| Crystal | Space group | Theory | Remark | Theoretical VBM–CBM gap [eV] | expt. |
|---|---|---|---|---|---|
| Hf3W2Si3B | P63/mcm | DFT (r2SCAN) | - | 0.00 | - |
| GdAu3O6 | R-3 | hybrid DFT (HSE06) | - | 2.82 | - |
| Ga3AsS3 | R3m | DD-RSH-CAM with spin-orbit coupling | - | 2.20 | - |
| CsAcSiO4 | P212121 | hybrid DFT (HSE06) | - | 6.44 | - |
| Be2TeSe | I-42d | an optimally tuned hybrid with spin-orbit coupling | - | 3.26 | - |
| gamma-NaAsSe2 | - | DD-RSH-CAM with spin-orbit coupling | - | 2.10 | band gap = 1.87 eV (gamma, monoclinic Pc, powder, 300 K, diffuse reflectance) |
| Zr2B2C | P6_3/mmc | DFT (r2SCAN) | - | 0.00 | - |
| Rb2PbCl2F2 | Pnma | r2SCAN+rVV10 | - | 4.52 | - |
| Li2VHO2 | P-3m1 | hybrid DFT (HSE06) | - | 2.51 | - |
| TmHO | Pnma | hybrid DFT (HSE06) | 4f levels left out | 4.02 | - |
| ZnCo2Se4 | Fd-3m | hybrid DFT (HSE06) | - | 1.07 | - |
| LiAlW4Si7N16 | R3m | hybrid DFT (HSE06) | - | 2.45 | - |
| BaNi3O6 | C2/m | hybrid DFT (HSE06) | - | 2.10 | - |
| calcite-type FeBO3 | R-3c | r2SCAN+U | - | 2.63 | - |
| ThMgAsN | P3m1 | hybrid DFT (HSE06) | - | 1.91 | - |
| LuInN2 | R-3m | hybrid DFT (HSE06) | - | 2.58 | - |